DFT results

At the PET-MAD-S 1.6 (machine-learned potential) level, KTlBr$_{2}$ in P-3m1 shows an atomic volume of 37.0 Å³/atom.
At the GFN1-xTB (tight binding) level, GeSi$_{5}$ in P3m1 (pressure: 3 GPa) shows a min. optical phonon freq. at Γ (imag. as negative) of 68.39 cm⁻¹.
According to DFT (PBE), cubic perovskite SrNbO3 in Pm-3m (-2.4% biaxial strain in the (001) plane) has a calculated density of 5.853 g/cm3, a mean NN distance of 2.163 Å, a d$_{min}$(Sr–first shell) of 2.803 Å, a maximum distance from Sr to its first-shell neighbors of 2.861 Å and an out-of-plane strain normal to (001) of 1.568 %.
At the PW91 level, NiTeSe in P3m1 (+2% uniaxial strain along [0001]) shows an atomic volume of 20.9 Å³/atom.
At the DFT (PBE) level, LiI in Fm-3m shows an atomic volume of 27.7 Å³/atom. Experimentally, it has a volume of 27.00 Å³/atom (diffraction).
According to PET-OMat-S+D3(BJ) (machine-learned potential), YScGaN$_{3}$ in P3m1 has an atomic volume of 11.7 Å³/atom.
According to DFT (PBE), BaPbZr$_{2}$O$_{6}$ in Pmm2 has an electron effective mass of 0.63 m_e.
At the PET-OMat-S (machine-learned potential) level, IrCo$_{3}$GeSi$_{3}$ in R3 (pressure: 7.5 GPa) (remark: without LO-TO splitting) shows a highest optical phonon frequency at Γ of 414 cm⁻¹.
According to DFT (r2SCAN), HfSnO$_{4}$ in P-4m2 (remark: doubtful: it includes the strain energy of another functional's geometry) has a ΔE$_{f}$ of -2.80 eV per atom.
At the DFT (PBE) level, TiSiC2 in P3m1 (at 9 GPa) (remark: without LO-TO splitting) shows a highest optical phonon frequency at Γ of 834 cm⁻¹.
According to GFN1-xTB (tight binding), hexagonal-diamond Ge in P63/mmc (+1.5% shear strain between [1-100] and [0001]) has a strain energy of 0.462 meV atom⁻¹ and a shear stress of 0.404 GPa.
At the DFT (r2SCAN) level, Nb2WTiO8 in Pm (+0.8% biaxial strain in the (001) plane) shows an atomic volume of 11.4 Å³/atom.
According to r2SCAN+D4, Mg$_{2}$SbSe$_{2}$ in P6$_{3}$/mmc has a ΔE$_{f}$ of -0.55 eV per atom.
At the DFT (PBE) level, orthorhombic perovskite potassium niobium oxide (starting from the Pm structure) shows an atomic volume of 13.4 Å³/atom. In the lab, it shows a volume of 12.94 Å³/atom (diffraction).
At the HSE06@PBE level, W$_{3}$MoS$_{2}$Se$_{6}$ in P3m1 (ε_[1-100] = -3%, uniaxial) shows a calculated E$_{g}$ (direct) of 1.841 eV.
According to PBE+D3(BJ), Mo$_{2}$Se$_{3}$Te in P3m1 (ε$_{biax}$ = -1% in the (0001) plane) (remark: without LO-TO splitting) has a highest optical phonon frequency at Γ of 346 cm⁻¹.